La3Ir2 [R-3] was studied in DFT-PBEsol, where its computed VBM–CBM gap equals 0.00 eV.
Within PBE+D3(BJ), WMo3S5Se3 [Cm] ((100) plane strained biaxially by +2.4%) is found to have a volume of 18.9 Å³ per atom.
Within DFT-r2SCAN, SnGeO4 [Pnc2] (+3% (001) biaxial strain, out-of-plane dimension fixed) is found to have a computed Eg^dir of 1.295 eV.
ThRu3Si2 [P6/mmm] ((11-20) plane strained biaxially by +3%) was studied in DFT-r2SCAN, where its electronic DOS in a window of about ±0.2 eV centered on the Fermi energy equals 0.693 states/eV per atom, its strain energy per atom equals 32.75 meV per atom and its direction-averaged in-plane stress σip (positive for tension) equals 9.518 GPa.
Ag2In2Bi [P3m1] was studied in DFT-PBE, where its D_calc equals 8.508 g/cm³, its mean nearest-neighbour distance equals 2.948 Å, its unit-cell edge length a equals 4.775 Å, its lattice constant c equals 12.93 Å and its mean distance between the Ag site and its first-shell neighbors equals 3.067 Å.
When unstrained CsPbF3 (Pm-3m) is measured, the volume is 22.12 Å³/atom (diffraction). Within DFT-PBEsol, cubic perovskite CsPbF3 (+0.5% axial strain in the [001] direction) is found to have a volume of 22.2 Å³ per atom.
Within SevenNet-0 (machine-learned potential), LaLuAl2O6 [P4/mmm] (remark: without LO-TO splitting) is found to have an ω_max(Γ) of 853 cm⁻¹.
Within SevenNet-l3i5 (machine-learned potential), Sc2CaHfO6 [R3] is found to have a volume of 12.7 Å³ per atom.
Fe4Ir2PtNi [C2/m] was studied in DFT-PBEsol, where its electronic DOS in a window of about ±0.2 eV centered on the Fermi energy equals 1.068 states/eV per atom, its DOS spin polarization near EF equals 4.89 % and its largest on-site spin moment equals 2.592 μB.
Ta2O5 [Cmmm] (+4.5% axial strain in the [100] direction) was studied in DFT-PBEsol, where its mh* (harmonic average over directions) equals 2.323 m0, its strain energy per atom equals 21.99 meV per atom and its uniaxial tensile stress (negative in compression) equals 11.59 GPa.
When unstrained ZrSiO4 (phase not stated) is measured, the electronic permittivity is 3.8 (from refractive index squared). ZrSiO4 [Cmmm] (at the lattice parameters of ZrGeO4) was studied in DFT-PBEsol (remark: doubtful), where its mean clamped-ion dielectric constant equals 4.732.
InGa3Te4 [P3m1] was studied in PET-OMat-S+D3(BJ) (machine-learned potential), where its frequency of the lowest Γ-point optical mode (negative values denote imaginary frequencies) equals 20.11 cm⁻¹.
Zr2SiGeO8 [Pmmm] ((010) plane strained biaxially by -0.5%) was studied in DFT-PBEsol, where its mh* (harmonic average over directions) equals 2.364 m0, its strain energy per atom equals 1.042 meV per atom and its direction-averaged in-plane stress σip (positive for tension) equals -2.960 GPa.
CdSnTe2 [P4mm] was studied in optB88-vdW, where its ΔEf equals -0.08 eV atom⁻¹.
PdNiSi2 [Pmn2_1] ([001], [100] shear strain component = +5.4%) was studied in DFT-PBE, where its mean nearest-neighbour distance equals 2.343 Å, its shortest Ni–X distance (X in the first shell) equals 2.329 Å and its longest center-to-vertex distance in the Ni coordination polyhedron equals 2.907 Å.
Na4BaS2Cl2 [P4/mmm] was studied in SCAN, where its computed Eg^dir equals 2.899 eV.
TaCrN2 [Pmm2] was studied in DFT-PBEsol, where its D_calc equals 11.62 g/cm³, its mean nearest-neighbour distance equals 2.110 Å, its unit-cell edge length a equals 2.749 Å, its b lattice parameter equals 2.812 Å, its lattice constant c equals 4.826 Å and its average nearest-neighbor distance at the 6-coordinate Ta site equals 2.145 Å.
Within DFT-r2SCAN, Ru5Pt [Pmmn] is found to have a volume of 13.8 Å³ per atom.
Within DFT-r2SCAN, Sr2RuPbO6 [I4/m] is found to have an electronic DOS in a window of about ±0.2 eV centered on the Fermi energy of 0.188 states/eV per atom, a DOS spin polarization near EF of -48.75 % and a largest on-site spin moment of 1.741 μB.
MoNbN2 [P-6m2] was studied in DFT-r2SCAN, where its electronic DOS in a window of about ±0.2 eV centered on the Fermi energy equals 0.463 states/eV per atom and its average vF equals 3.982 10⁵ m/s.
Within DFT-PBEsol, Ga6P4SbAs [Cm] is found to have a bulk modulus B0 of 75 GPa.
Within DFT-PBE, VW [Cmmm] ((001) plane strained biaxially by -1.5%) is found to have a longest center-to-vertex distance in the W coordination polyhedron of 2.671 Å and a lattice strain Δd/d0 of the (001) planes of 1.709 %.
Mn2PI [Cm] was studied in DFT-HSE06, where its computed Eg^dir equals 2.347 eV and its largest on-site spin moment equals 4.274 μB.
Within MACE-MPA-0 (machine-learned potential), a 2D form of La2C2IBr is found to have a ΔEf of -1.16 eV atom⁻¹.
RuB2 [Pmmn] was studied in MS2 (remark: doubtful: it includes the strain energy of another functional's geometry), where its ΔEf equals -0.20 eV atom⁻¹.
Within DFT-PBEsol, SnSi4C5 [R3m] ((10-10) plane strained biaxially by -0.75%) is found to have a volume of 11.3 Å³ per atom.
Within DFT-r2SCAN, Ca3BiNiO6 [C2/c] is found to have a largest on-site spin moment of 1.020 μB.
Tl2As2SnS6 [P-3] was studied in DFT-PBE, where its arithmetic mean of the Voigt and Reuss shear moduli equals 11.71 GPa, its modulus of elasticity (Hill average) equals 30.17 GPa, its elastic tensor component C11 equals 67.10 GPa, its elastic tensor component C12 equals 31.38 GPa and its elastic tensor component C13 equals 10.02 GPa.
Ba2HfPbO6 [P4/mmm] (-1.2% axial strain in the [001] direction) was studied in DFT-r2SCAN, where its volume equals 15.0 Å³ per atom.
Pr2MgSnO6 [P4/mmm] (under 5 GPa) was studied in DFT-PBEsol, where its total magnetic moment per atom equals 0.40 μ_B/atom.
tetragonal ZrOS [P4/nmm] (+1.5% (001) biaxial strain, out-of-plane dimension fixed) was studied in GW (G0W0 from PBE), where its computed Eg^dir equals 1.778 eV.
Within PET-OMat-S (machine-learned potential), MgCdTe2 [R3m] ((0001) plane strained biaxially by +0.75%) is found to have a strain energy per atom of 0.814 meV per atom and a direction-averaged in-plane stress σip (positive for tension) of 0.487 GPa.